Calculated properties

1. CaNdO$_{6}$TaZn in No. 216: LAK highest spin magnetic moment among all atomic sites 2.949 μ_B
2. FeCo$_{2}$Ni$_{2}$ intermetallic in No. 139: PBEsol near-Fermi-level density of states (DOS, window half-width ≈ 0.2 eV) 1.136 states/eV per atom, spin polarization ratio near the Fermi energy -69.08 %, highest spin magnetic moment among all atomic sites 2.569 μ_B
3. LaNbInC (lanthanum niobium indium carbide) in No. 186: PBE calculated density 7.407 g cm⁻³, average nearest-neighbor distance 2.530 Å, lattice parameter a 3.345 Å, lattice constant c 16.59 Å, ⟨d⟩ from the La site to its 3 NNs 2.637 Å
4. ordered Ge$_{1.5}$Sn$_{1.5}$N$_{4}$ in No. 174, biaxially strained by -2.4% in the (0001) plane: PBE total energy per atom referenced to zero strain 12.41 meV per atom, mean in-plane stress σ$_{∥}$ (positive = tensile) -5.509 GPa
5. bismuth phosphate (BiPO$_{4}$) in No. 63, pressurized to 12 GPa: PBEsol V/N 12.0 Å^3/atom; vs experiment: BiPO4 (P21/m) at ambient pressure: volume 13.44 Å³/atom (diffraction)
6. TaVMo intermetallic in No. 156: optB88-vdW K$_{0}$ 208 GPa
7. MoS$_{3}$SeW in No. 156, biaxially strained by -3% in the (0001) plane: PBEsol calculated direct band gap 1.696 eV
8. Ni$_{2}$AuInSb (nickel gold indium antimonide) in No. 156: PBE near-Fermi-level density of states (DOS, window half-width ≈ 0.2 eV) 0.399 states/eV per atom
9. RuCoGeSi in P4mm, on the lattice of RuIrGeSi: PBEsol magnetization M 0.15 μ_B/atom
10. V$_{10}$ZnSn$_{7}$ intermetallic in No. 162: PBE V/N 16.9 Å^3/atom
11. Mn$_{3}$Pt intermetallic in No. 115: SevenNet-0 (machine-learned potential) (remark: doubtful) V/N 12.8 Å^3/atom; vs experiment: Mn3Pt (Pm-3m): volume 14.08 Å³/atom (diffraction)
12. PbSb2O6 in P-31m, +0.5% biaxial strain in the (11-20) plane: PET-MAD-S 1.6 (machine-learned potential) V/N 14.9 Å^3/atom; vs experiment: unstrained PbSb2O6 (P-31m): volume 14.49 Å³/atom (diffraction)
13. Sr$_{2}$RuFeO$_{6}$ (strontium ruthenium iron oxide) in No. 225: HSE06 calculated band gap E$_{g}$ 1.48 eV
14. C14 TiZn$_{2}$ in No. 194, biaxially strained by +1.5% in the (0001) plane: PBEsol (remark: doubtful) near-Fermi-level density of states (DOS, window half-width ≈ 0.4 eV) 1.103 states/eV per atom
15. O$_{9}$TeW$_{2}$ in No. 123: HSE06 calculated band gap E$_{g}$ 1.47 eV
16. copper tungstate (CuWO$_{4}$) in No. 2, biaxially strained by +1.5% in the (010) plane: PBE V/N 12.1 Å^3/atom; vs experiment: unstrained CuWO4 (P-1): volume 11.10 Å³/atom (diffraction)
17. InSn intermetallic in No. 194, biaxially strained by +1% in the (11$\bar{2}$0) plane: MACE-MPA-0 (machine-learned potential) V/N 29.7 Å^3/atom
18. Sn7ZnO8 in Pmm2, -1.5% biaxial strain in the (001) plane, other dimensions held: LDA calculated band gap E$_{g}$ 0.48 eV
19. GaAlO$_{3}$ (gallium aluminum oxide) in No. 140: PBEsol heat of formation -2.12 eV/atom
20. NaCl-type yttrium monotelluride: PET-OMAD-S (machine-learned potential) V/N 27.9 Å^3/atom; vs experiment: volume 28.57 Å³/atom (diffraction)
21. CoTi$_{2}$O$_{4}$ (cobalt titanium oxide) in No. 227: MACE-MPA-0 (machine-learned potential) (remark: without LO-TO splitting) highest phonon wavenumber at q = 0 (without LO–TO splitting) 489 cm-1
22. Hf2Zr2Ti3N7 in R3m, +1.5% biaxial strain in the (0001) plane, other dimensions held: LDA average nearest-neighbor distance 2.192 Å, shortest Zr–neighbor distance in the first coordination shell 2.252 Å, d$_{max}$ from Zr to its first coordination shell 2.263 Å
23. Hf$_{2}$ZrTiO$_{8}$ (hafnium zirconium titanium oxide) in No. 21, uniaxially strained by -0.8% along [001]: r²SCAN total energy per atom referenced to zero strain 0.402 meV per atom, uniaxial tensile stress (negative in compression) -1.102 GPa
24. cubic perovskite LAO, biaxially strained by +1.2% in the (111) plane: rSCAN hole effective mass (harmonic mean over directions) 0.925 mₑ
25. HgBa$_{2}$CoO$_{4}$ (mercury barium cobalt oxide) in No. 123, uniaxially strained by -0.75% along [100]: PBEsol magnetization M 0.22 μ_B/atom
26. ordered Al$_{0.75}$In$_{0.25}$ in No. 221, biaxially strained by +0.75% in the (111) plane: LDA lowest optical phonon frequency at Γ (imaginary shown as negative) 75.67 cm-1
27. GeS$_{2}$Sb$_{2}$Te$_{2}$ in No. 160, biaxially strained by +1% in the (0001) plane: rVV10 lattice parameter a 4.181 Å, lattice constant c 39.60 Å, calculated density 5.280 g cm⁻³, average nearest-neighbor distance 2.877 Å, shortest Sb–neighbor distance in the first coordination shell 2.928 Å, d$_{max}$ from Sb to its first coordination shell 3.031 Å
28. LiAg2Al in Pm-3m: PBEsol (remark: doubtful) near-Fermi-level density of states (DOS, window half-width ≈ 0.4 eV) 0.298 states/eV per atom
29. ordered Ti$_{0.5}$Hf$_{0.5}$C in No. 166: rSCAN V/N 11.3 Å^3/atom
30. MgHf$_{2}$O$_{5}$ (magnesium hafnium oxide) in No. 63, pressurized to 7.5 GPa: MACE-MPA-0 (machine-learned potential) V/N 12.9 Å^3/atom
31. zinc aluminate spinel, biaxially strained by -1.5% in the (001) plane: PBE V/N 9.6 Å^3/atom; vs experiment: unstrained ZnAl2O4 (Fd-3m): volume 9.44 Å³/atom (diffraction)
32. PbZnSe2 in R3m: PBE hole effective mass (harmonic mean over directions) 0.525 mₑ